Formula, Symmetry, System, experiment, Method, Remark, Result
RhRu₄, R3̄m, -, -, WC, -, theoretical bandgap 0.00 eV
TiSi₂TaC₄, P3m1, "+3% uniaxial strain along [0001], other dimensions held", -, MACE-MPA-0 (machine-learned potential), -, strain energy per atom 11.28 meV/atom; uniaxial tensile stress (negative in compression) 9.650 GPa
Zn₃As₂S₂Cl₈, C2/m, at 1 GPa, -, PBEsol, -, density 3.547 g cm⁻³; mean NN distance 2.336 Å; minimum first-shell coordination distance d_min of Cl 2.279 Å; distance from Cl to its farthest first-shell neighbor 2.883 Å; dilatation ΔV/V -19.61 %
chromic oxide, R3̄c, -2.25% uniaxial strain along [0001], -, PBEsol, -, magnetization M 0.00 Bohr magnetons per atom
InAl₂N₃, Cmc2₁, -, -, PBE+D2, -, theoretical minimum direct band gap 1.576 eV
Al₂SeS, R3m, -, -, PBE+D3(BJ), -, theoretical bandgap 1.28 eV
SrIn₂P₂, P6₃/mmc, -3% uniaxial strain along [0001], -, PBEsol, -, mean ε_trans 0.725 %
cubic aluminium phosphide, -, -0.5% biaxial strain in the (110) plane, "unstrained AlP (zincblende, F-43m): zone-centre TO phonon = 439.4 cm⁻¹ (single crystal)", PBEsol, without LO-TO splitting, highest-frequency Γ mode without LO–TO splitting 439 cm^-1
TaW₄CN₄, P6̄m2, "+3% biaxial strain in the (0001) plane, other dimensions held", -, LDA (VWN), "doubtful: the k-mesh, or the interpolation on it, may be too coarse", mean density of states in a window of roughly ±0.2 eV centred on EF 0.426 states/eV per atom
Li₂MgSi₂O₆, R3̄, -, -, MACE-MPA-0 (machine-learned potential), -, C11 107.8 GPa; C12 115.1 GPa; C13 -11.20 GPa; C33 89.10 GPa; C44 -3.20 GPa
rhombohedral bismuth triselenide, -, +1.6% biaxial strain in the (0001) plane, "unstrained Bi2Se3 (paraguanajuatite, R-3m): density = 7.704 g/cm³ (X-ray density from synthetic cell, X-ray cell); unstrained Bi2Se3 (tetradymite, R-3m): a = 4.143, c = 28.676 Å (298 K)", PBE+D3(BJ), -, a 4.211 Å; c-axis lattice parameter 27.91 Å; density 7.610 g cm⁻³; mean NN distance 2.919 Å; minimum first-shell coordination distance d_min of Se 2.878 Å; distance from Se to its farthest first-shell neighbor 3.082 Å
MgCdHgSe₃, P3m1, -0.8% biaxial strain in the (11-20) plane, -, HSE06@PBE, -, theoretical bandgap 1.04 eV
titanium monocarbide, P6₃mc, -, "TiC (cubic, Fm-3m): density = 4.9 g/cm³", PBEsol, -, density 4.319 g cm⁻³; mean NN distance 2.022 Å; a 3.527 Å; c-axis lattice parameter 8.548 Å; Ti-site bond length averaged over the 4 nearest neighbours 2.065 Å
Nb3Co3Ge2Si, P-62m, "-3% biaxial strain in the (10-10) plane, other dimensions held", -, PBEsol, -, theoretical bandgap 0.00 eV
CdRh2O4, I41/amd, on the lattice of MgRh2O4, -, r2SCAN, -, theoretical bandgap 1.40 eV
lead zirconate titanate 50/50, Pmm2, -2.25% biaxial strain in the (001) plane, -, PBEsol, doubtful, hole effective mass (harmonic mean over directions) 0.499 mₑ
KTaO3, Pnma, -, "KTaO3 (Pm-3m): volume = 12.69 Å³/atom (298 K, diffraction)", MACE-MPA-0 (machine-learned potential), doubtful, atomic volume 15.7 Å^3/atom
AuCuAl₄, Cccm, -1.2% uniaxial strain along [100], -, MACE-MPA-0 (machine-learned potential), -, strain energy per atom 1.029 meV/atom; uniaxial tensile stress (negative in compression) -1.728 GPa
InGa2AlAs4, Cm, "+1.5% uniaxial strain along [001], other dimensions held", -, LDA, -, hole effective mass (harmonic mean over directions) 0.069 mₑ; strain energy per atom 2.021 meV/atom; uniaxial tensile stress (negative in compression) 1.895 GPa
GeBi₂S₂Te₂, Imm2, -, -, PBEsol, -, atomic volume 28.9 Å^3/atom
ScTaB₄, Pmmm, -1.5% biaxial strain in the (001) plane, -, LDA, -, theoretical bandgap 0.00 eV
rutile germanium oxide, P4₂/mnm, -, band gap = 4.68 eV (rutile), GW (G0W0@PBE), -, theoretical minimum direct band gap 3.054 eV
Hf₃TiO₈, P4̄3m, -, -, SevenNet-l3i5 (machine-learned potential), -, atomic volume 10.9 Å^3/atom
Ca₂ZnN₂, I4/mmm, "+2.4% biaxial strain in the (001) plane, other dimensions held", -, PBEsol, -, frequency of the lowest Γ-point optical mode (negative values denote imaginary frequencies) 145.1 cm^-1
PbTiBr₆, -, "two-dimensional structure, +0.8% uniaxial strain along a shortest lattice vector", -, LDA, -, ionization potential (IP) 6.78 eV
Heusler LaCu₂In, -, "-4.5% uniaxial strain along [111], other dimensions held", -, PBEsol, without LO-TO splitting, highest-frequency Γ mode without LO–TO splitting 170 cm^-1
Ru₃PtRh₂, P3m1, -, -, SCAN, -, N(EF) 1.101 states/eV per atom
Mn₂GaSi, Pmn2₁, no spin, -, PBEsol, -, theoretical bandgap 0.00 eV
GeSi₃O₈, C2/m, -0.5% biaxial strain in the (100) plane, -, PBE, -, distance from O to its farthest first-shell neighbor 1.924 Å; strain along the (100) plane normal 0.474 %
GeSi₃, P3m1, +1.6% uniaxial strain along [0001], "Si0.75Ge0.25 (diamond-type random alloy, Fd-3m): highest zone-centre phonon = 502 cm⁻¹ (film, 300 K, Raman scattering)", GFN1-xTB (tight binding), without LO-TO splitting, highest-frequency Γ mode without LO–TO splitting 440 cm^-1
Ga₂NAs, P3m1, +4.5% shear strain between [11-20] and [1-100], -, PBE, doubtful, strain energy per atom 3.507 meV/atom
KCr3O8, C2/m, -, -, rSCAN, -, maximum local spin moment 1.780 μ_B